DFT results

crystal & symmetry & method & mean atomic volume [Å^3/atom] & measured \\
\hline
Zn$_3$Hg$_2$Te$_5$ & Cm, monoclinic & SevenNet-l3i5 (machine-learned potential) & 32.3 & - \\
ordered InBiS0.5Se0.5Te2 & Cm & rVV10 & 31.9 & - \\
ZrTi2N4 & Cmcm & DFT-HSE06 & 10.2 & - \\
PbMgBr$_4$ & P2/m, monoclinic & rVV10 & 31.2 & - \\
TaMnFe$_{2}$Co$_{4}$As$_{4}$ & Pm & DFT-r2SCAN & 13.1 & - \\
Sc5Ag4Zn & P4/mmm & PET-OMAD-S (machine-learned potential) & 19.0 & - \\
Ag$_3$Zn$_2$ & C2/m, monoclinic & DFT-PBEsol & 15.5 & - \\
Cu$_3$Ag$_2$F$_8$ & C2/m, monoclinic & DFT-PBEsol & 13.5 & - \\
B$_5$P$_2$AsSb$_2$ & R3m, rhombohedral & DFT-r2SCAN & 14.6 & - \\
BiCaO$_2$Br & P2$_1$/m, monoclinic & DFT-PBEsol & 19.3 & - \\
Co$_2$FeSe$_4$ & C2/m, monoclinic & PET-OMat-S (machine-learned potential) & 16.9 & - \\
BiRu$_8$Y$_6$Sb & P2/m, monoclinic & DFT-r2SCAN & 18.8 & - \\
Ga$_2$AlB$_3$N$_6$ & P31m, trigonal & DFT-PBEsol & 8.4 & - \\
HfY$_2$MgO$_6$ & P2$_1$/c, monoclinic & r2SCAN+D3(BJ) & 12.0 & - \\
Pt$_5$ScSi & P4/mmm, tetragonal & DFT-PBEsol & 15.4 & - \\
Li2O & Fm-3m & MACE-MPA-0 (machine-learned potential) & 8.4 & volume = 8.19 Å³/atom (diffraction) \\